Compound  Space group  System  Theory  Remark  Result  measured
F6NiZr  Fm-3m  biaxial ε_∥ = +1.5%, (001) plane  PET-OMat-S (machine-learned potential)  -  energy relative to the unstrained structure 4.633 meV/atom; direction-averaged in-plane stress σ_ip (positive for tension) 2.858 GPa  -
MgPt2ScY  I-4m2  biaxial ε_∥ = +0.5%, (001) plane  DFT-PBEsol  without LO-TO splitting  highest optical phonon frequency at Γ 343 cm^-1  -
CuNiZr4  I422  -  DFT-PBEsol  -  enthalpy of formation -0.24 eV/atom  -
D022 tantalum trialuminide  -  biaxial ε_∥ = -0.5%, (100) plane  EAM (force field)  -  volume 16.9 Å3/atom  unstrained TaAl3 (I4/mmm): volume = 15.75 Å³/atom (293 K, diffraction)
Ba2Bi2Mg2O  P6_3/mmc  -  DFT-PBEsol  without LO-TO splitting  highest optical phonon frequency at Γ 633 cm^-1  -
Cu2GeTe4Zn  I-4  -2% uniaxial deformation along [100]  r2SCAN+D3(BJ)-ATM  -  volume 26.6 Å3/atom  -
ordered AlP0.5As0.5  P3m1  biaxial ε_∥ = +1.2%, (0001) plane  DFT-PBEsol  -  frequency of the lowest Γ-point optical mode (negative values denote imaginary frequencies) 83.56 cm^-1; average κ_L at 300 K 44.67 W/mK; 300 K lattice thermal conductivity (LTC) transverse to the c axis 50.18 W/mK; κ_ph ∥ c at 300 K 33.65 W/mK; isotropic average of the lattice thermal conductivity tensor at 300 K in the absence of isotopic disorder 44.67 W/mK  -
NiPt2Ru5  I4/mmm  same cell size and shape as Co2NiRu5  PET-OMat-S (machine-learned potential)  without LO-TO splitting  highest optical phonon frequency at Γ 267 cm^-1  -
Cd3ZnSe4  I-42m  -  DFT-HSE06  -  volume 27.4 Å3/atom  -
In4NiRh2  I4/mmm  -  SevenNet-0 (machine-learned potential)  -  enthalpy of formation -0.31 eV/atom  -
ZnGa2SeSTe2  P1  -1% biaxial strain in the (100) plane  DFT-r2SCAN  -  d_max from S to its first coordination shell 2.360 Å; strain perpendicular to the (100) plane 0.788 %  -
B2InO6Sr  R-3  -  OFR2  -  enthalpy of formation -2.25 eV/atom  -
Au3RbSi  R3m  biaxial ε_∥ = +0.5%, (11-20) plane  DFT-r2SCAN  -  frequency of the lowest Γ-point optical mode (negative values denote imaginary frequencies) 47.00 cm^-1  -
hcp cobalt metal  P6_3/mmc  +2% uniaxial deformation along [1-100]  mBEEF  doubtful  average Fermi velocity 3.649 10⁵ m/s  -
In4OSTe4  Imm2  -  DFT-r2SCAN  -  electron effective mass 0.25 m_e  -
RuS2  P42/mnm  -  DFT-HSE06  -  calculated band gap 0.00 eV  RuS2 (Pa-3): band gap = 1.22 eV (single crystal, optical absorption)
HgIn4Sb4Se  R3m  -  DFT-PBEsol  -  frequency of the lowest Γ-point optical mode (negative values denote imaginary frequencies) 19.69 cm^-1  -
normal spinel magnesium aluminium oxide  -  -3% uniaxial deformation along [111]  DFT-r2SCAN  -  length of lattice vector a 8.032 Å; density 3.650 g/cm3; mean nearest-neighbor separation 1.902 Å; smallest first-neighbour distance of magnesium 1.904 Å; d_max from Mg to its first coordination shell 1.932 Å; mean transverse normal strain 0.625 %  unstrained MgAl2O4 (Fd-3m): a = 8.09 Å; unstrained MgAl2O4 (spinel, Fd-3m): density = 3.58 g/cm³ (transparent ceramic)
CoPd  P4/mmm  -  PET-OMat-S (machine-learned potential)  -  frequency of the lowest Γ-point optical mode (negative values denote imaginary frequencies) 157.5 cm^-1  -
Al3Rh3NiPd2Zn3  Imm2  -  DFT-PBEsol  -  calculated band gap 0.00 eV  -
As3Au4PSr4  Imm2  -1.5% equibiaxial strain in (001), other strain components zero  DFT-PBEsol  -  frequency of the lowest Γ-point optical mode (negative values denote imaginary frequencies) 19.13 cm^-1  -
LuN2Ti  R-3m  -  DFT-r2SCAN  without LO-TO splitting  highest optical phonon frequency at Γ 615 cm^-1  -
CdLi2MgN2  R3m  -  PET-OMat-S (machine-learned potential)  -  bulk elastic modulus 93 GPa  -
AlInN4Sc2  P4mm  biaxial ε_∥ = +0.75%, (001) plane  DFT-HSE06  -  length of lattice vector a 3.186 Å; c 8.763 Å; density 5.372 g/cm3; mean nearest-neighbor separation 2.118 Å; smallest first-neighbour distance of indium 2.167 Å; d_max from In to its first coordination shell 2.296 Å  -
CoGaOsTi  F-43m  -  PBEsol+DMFT  -  max. long-lived d moment (PM state) 0.079 Bohr magnetons; max. instantaneous d moment 1.529 Bohr magnetons; quasiparticle mass enhancement factor m*/m_b 1.344  -
AsBa4Br2Cl3  Imm2  -  optB86b-vdW  doubtful: it includes the strain energy of another functional's geometry  enthalpy of formation -2.31 eV/atom  -
Cd6Se5Te  P31m  -  GLLB-SC  -  electron effective mass 0.09 m_e  -
AgInMgS3  Cm  -  DFT-PBEsol  doubtful  ε_s 9.3  -
Ba4CaTe5  I4/mmm  +2.4% biaxial strain in the (110) plane  rev-vdW-DF2  -  energy relative to the unstrained structure 12.21 meV/atom; direction-averaged in-plane stress σ_ip (positive for tension) 1.844 GPa  -
CdN2Si  I-42d  biaxial ε_∥ = +1.2%, (001) plane  DFT-r2SCAN  -  volume 11.8 Å3/atom  -
LiVTe2  P63/mmc  +1% biaxial strain in the (0001) plane  PET-OMAD-S (machine-learned potential)  -  volume 21.0 Å3/atom  -
half-Heusler AsLiMg  -  -  DFT-r2SCAN  -  volume 19.4 Å3/atom  -